Simulation summary

| Compound | Space group | System | experiment | Theory | Remark | Result |
|---|---|---|---|---|---|---|
| BaRaCaTeO6 | F-43m | - | - | PBEsol | without LO-TO splitting | highest zone-center phonon frequency 724 cm-1 |
| tetragonal Ni₅GaAs | No. 123 | - | - | BEEF-vdW | - | formation energy -0.28 eV/atom |
| trigonal ordered Sn₀.₂₅Ge₀.₁₂₅Si₀.₆₂₅ | No. 156 | -0.8% isotropic strain within the (0001) plane | - | HSE06 | - | lowest optical phonon at the zone centre (negative if imaginary) 49.78 cm⁻¹ |
| orthorhombic TaIr₅ | No. 65 | -0.75% isotropic strain within the (001) plane | - | r2SCAN | - | longest distance from Ta to its first shell of neighbours 2.763 Å; strain normal to the (001) plane 0.610 % |
| 27R-carborundum | No. 160 | - | volume 10.34 Å³/atom (27-layer polytype, diffraction) | MEAM (force field) | - | volume 10.4 Å³/atom |
| rhombohedral CdZn₄S₂Te₃ | No. 160 | -0.8% isotropic strain within the (10-10) plane | - | PBEsol | without LO-TO splitting | highest zone-center phonon frequency 323 cm-1 |
| rhombohedral BaLiCu₂ | No. 160 | - | - | WC | - | volume 21.9 Å³/atom |
| tetragonal ScInAl₂N₄ | No. 115 | -1.2% isotropic strain within the (100) plane | - | HSE06 | - | calculated smallest direct gap 3.218 eV |
| orthorhombic PdSi₂ | No. 58 | - | - | r2SCAN+rVV10 | - | density of states within about 0.2 eV of the Fermi level 0.291 states/eV per atom |
| trigonal magnesium germanium nitride | No. 156 | -2% uniaxial deformation along [0001] | - | r2SCAN | - | mean transverse strain 0.407 % |
| orthorhombic Pd₃Ag | No. 65 | - | - | BEEF-vdW | - | density of states within about 0.4 eV of the Fermi level 1.178 states/eV per atom |
| tetragonal ordered Mg₁.₅Zn₀.₅Au | No. 123 | - | - | BLYP | - | volume 18.9 Å³/atom |